DFT results

1T-Se2Ti [P-3m1, no. 164], two-dimensional (2D) nanosheet, 1L by DFT-PBEsol -> theoretical band gap 0.0 eV [lab value: Se2Ti (single layer, (1x1) normal phase, P-3m1): band gap = 0.1 eV (monolayer, film, 300 K, ARPES)]
S3SiZn [Cc, no. 9] by DFT-PBEsol (remark: doubtful) -> harmonic average of the effective mass of holes over crystal directions 1.369 m_0
O4SiTi [Cmmm, no. 65] by DFT-r2SCAN -> highest phonon frequency at q = 0 for the cell used in the calculation 874.4 cm⁻¹
InScTe3 [Cm, no. 8] by PBE+D3(BJ) -> a-axis length 7.196 Å, cell length b 4.171 Å, cell length c 10.23 Å, ρ 6.047 g/cm³, average distance from each atom to its closest neighbor 2.877 Å, mean interatomic distance between indium and its 6 nearest neighbouring atoms 3.012 Å
AgCrP2Se6 [C2], sheet, 2 layers by rev-vdW-DF2 -> ionization energy 5.4 eV
ordered Hf0.25Ti0.75N [R-3m, no. 166], O substitutional on N (O_{N}) (next to 3 Hf and 3 Ti), 1 out of 16 by SevenNet-0 (machine-learned potential) -> substitutional energy -1.3 eV
GaAlO3 [R-3], (11-20) surface, 9.8 Å film by MS2 -> theoretical Eg (direct) 2.589 eV [lab value: GaAlO3 (alloy, R-3c): band gap = 6.45 eV (film, XPS energy-loss onset)]
ordered Cd0.5Zn0.5Se0.5Te0.5 [Pmm2, no. 25] by DFT-PBE -> theoretical maximum bandgap in the neighbourhood of the Fermi energy 0.466 eV, theoretical HOMO-LUMO energy gap ΔEHL 0.466 eV